stannite Cu2CdSnSe4: theory against experiment

### Lattice constant c
| source | value | notes |
|---|---|---|
| DFT (LDA) | 11.29 Å | calculated |
| vdW-DF2 | 11.99 Å | calculated |
| PBE+D3 | 11.43 Å | calculated |
| DFT-HSE06 | 11.5 Å | calculated |
| HSEsol | 11.35 Å | calculated |
| DFT-r2SCAN | 11.47 Å | calculated |
| r²SCAN+D4 | 11.42 Å | calculated |
| BEEF-vdW | 11.71 Å | calculated |
| B3LYP | 11.73 Å | calculated |
| PBE0 | 11.49 Å | calculated |
| DFT-PBEsol | 11.4 Å | calculated |
| r²SCAN+D3 | 11.4 Å | calculated |
| r²SCANh | 11.44 Å | calculated |
| DFT-PBE | 11.61 Å | calculated |
| expt. | 11.39 Å | tetragonal |
| expt. | 11.47 Å | stannite, 300 K |
| expt. | 11.394 Å | stannite, 300 K |

### Volume
| source | value | notes |
|---|---|---|
| CHGNet 0.3.0 (machine-learned potential) | 25.4 Å³/atom | calculated |
| vdW-DF | 27.77 Å³/atom | calculated |
| DFT-PBE | 25.39 Å³/atom | calculated |
| DFT-HSE06 | 24.82 Å³/atom | calculated |
| BLYP+D3 | 24.91 Å³/atom | calculated |
| rVV10 | 25.84 Å³/atom | calculated |
| PBE0 | 24.78 Å³/atom | calculated |
| DFT-PBEsol | 24.05 Å³/atom | calculated |
| r²SCANh | 24.46 Å³/atom | calculated |
| DFT (LDA) | 23.4 Å³/atom | calculated |
| PET-OMAD-S+D3(BJ) (machine-learned potential) | 23.16 Å³/atom | calculated |
| OFR2 | 24.01 Å³/atom | calculated |
| r²SCAN+D3(BJ)+SOC | 24.12 Å³/atom | calculated |
| DFT-r2SCAN | 24.55 Å³/atom | calculated |
| expt. | 24.26 Å³/atom | diffraction |

### Lattice thermal conductivity at 300 K
| source | value | notes |
|---|---|---|
| DFT-r2SCAN | 5.5 W/(m K) | calculated |
| DFT-PBEsol | 5.022 W/(m K) | calculated |
| PET-OMat-S+D3(BJ) (machine-learned potential) | 3.329 W/(m K) | calculated |
| PET-OMAD-S+D3(BJ) (machine-learned potential) | 3.711 W/(m K) | calculated |
| expt. | 1.01 W/(m K) | thermal conductivity |
| expt. | 2.9 W/(m K) | thermal conductivity, polycrystal, 295 K, laser flash |

### Band gap
| source | value | notes |
|---|---|---|
| HSE06 with spin-orbit coupling | 0.53 eV | calculated |
| DFT-r2SCAN | 0.00 eV | calculated |
| PBE0 | 1.21 eV | calculated |
| mBJ | 0.27 eV | calculated |
| r²SCAN0 | 1.58 eV | calculated |
| r²SCAN, corrected for spin-orbit coupling | 0.00 eV | calculated |
| HSE06, corrected for spin-orbit coupling | 0.62 eV | calculated |
| HSE12 | 0.95 eV | calculated |
| DFT-HSE06 | 0.62 eV | calculated |
| DFT (LDA) | 0.00 eV | calculated |
| revPBE+D3 | 0.00 eV | calculated |
| r²SCAN+D3(BJ)+SOC | 0.00 eV | calculated |
| DFT-PBE | 0.00 eV | calculated |
| B3LYP | 0.79 eV | calculated |
| expt. | 0.94 eV | stannite, direct |
| expt. | 0.96 eV | tetragonal |

### Lattice constant a
| source | value | notes |
|---|---|---|
| SCAN | 5.83 Å | calculated |
| PBE+D3 | 5.834 Å | calculated |
| r²SCAN0 | 5.847 Å | calculated |
| vdW-DF3-opt2 | 5.866 Å | calculated |
| revPBE | 5.972 Å | calculated |
| B3LYP | 5.979 Å | calculated |
| DFT-r2SCAN | 5.854 Å | calculated |
| DFT-HSE06 | 5.879 Å | calculated |
| DFT (LDA) | 5.736 Å | calculated |
| BLYP | 6.044 Å | calculated |
| PBE0 | 5.874 Å | calculated |
| DFT-PBEsol | 5.806 Å | calculated |
| RPBE | 5.995 Å | calculated |
| DFT-PBE | 5.916 Å | calculated |
| expt. | 5.832 Å | tetragonal |
| expt. | 5.834 Å | diffraction |
| expt. | 5.814 Å | stannite, 300 K |

### Density
| source | value | notes |
|---|---|---|
| r²SCAN+rVV10 | 5.79 g/cm³ | calculated |
| DFT-PBEsol | 5.817 g/cm³ | calculated |
| DFT-PBE | 5.51 g/cm³ | calculated |
| DFT-r2SCAN | 5.699 g/cm³ | calculated |
| expt. | 5.75 g/cm³ | tetragonal, experimental density |
| expt. | 5.77 g/cm³ | tetragonal, calculated from lattice parameters, X-ray |

### Melting point
| source | value | notes |
|---|---|---|
| DFT-r2SCAN | 893.2 K | calculated |
| DFT-PBEsol | 743.6 K | calculated |
| expt. | 782 °C, or 1055 K | tetragonal, incongruent |
| expt. | 795 °C, or 1068 K | incongruent |